Computed values

SevenNet-l3i5+D3(BJ) (machine-learned potential) predicts that magnesium cadmium zinc oxide (MgCdZn3O5) [#160] (ε_biax = -3% in the (10-10) plane) has a volume of 12.6 Å³/atom.
In experiments on unstrained AlN (P63mc), the volume is 10.43 Å³/atom (diffraction). DFT (LDA) predicts that wurtzite AlN (ε_biax = -0.5% in the (0001) plane) has a volume of 10.1 Å³/atom.
PET-OMAD-S (machine-learned potential) predicts that Cd3SeTe2 [#5] (ε_biax = +1.5% in the (001) plane) has a volume of 28.9 Å³/atom.
Experiment gives unstrained La3ReO8 (P21/m) a volume of 13.90 Å³/atom (diffraction). MACE-MPA-0+D3(BJ) (machine-learned potential) gives La3ReO8 [Cmcm] (+1% uniaxial strain along [100]) a volume of 14.1 Å³/atom.
PBE+U predicts that strontium lanthanum chromium oxide (Sr3LaCr2O8) [#38] has a volume of 13.5 Å³/atom.
MACE-MPA-0 (machine-learned potential) predicts that SnCSi6 [R3m] has a volume of 18.9 Å³/atom.
MACE-MPA-0 (machine-learned potential) gives Si2CO6 [#5] (uniaxial strain ∥ [010]: -1.2%) a volume of 10.7 Å³/atom.
PBE+D3(BJ) gives W2O3S3 [#35] (uniaxial strain ∥ [010]: +1%) a volume of 22.1 Å³/atom.
DFT (LDA) gives titanium molybdenum nitride (TiMoN) [#119] (uniaxial strain ∥ [001]: +2%) a volume of 11.6 Å³/atom.
DFT-PBEsol predicts that Ca4GeBr4 [#215] has a volume of 34.6 Å³/atom.
DFT (LDA) predicts that CuAu-ordered Ga2AsSb [P-4m2] (+1.2% biaxial strain in the (001) plane) has a volume of 25.2 Å³/atom.
Measurements on AlAs (F-43m) find a volume of 22.67 Å³/atom (diffraction). optB88-vdW gives rock-salt AlAs [Fm-3m] a volume of 19.0 Å³/atom.
vdW-DF2 predicts that hafnium titanium silicide (HfTiSi4) [#22] (2.5 GPa) has a volume of 15.9 Å³/atom.
As measured, AsF5 (P63/mmc) at ambient pressure has a volume of 15.42 Å³/atom (diffraction). PBE+D3(BJ) predicts that AsF5 [#87] (1 GPa) has a volume of 12.8 Å³/atom.
DFT-PBE predicts that In2GeSiO7 [Cm] (-1.2% biaxial strain in the (010) plane) has a volume of 12.8 Å³/atom.
DFT-PBE predicts that magnesium zinc oxide (MgZn2O3) [#156] (ε_biax = +2.25% in the (0001) plane) has a volume of 12.6 Å³/atom.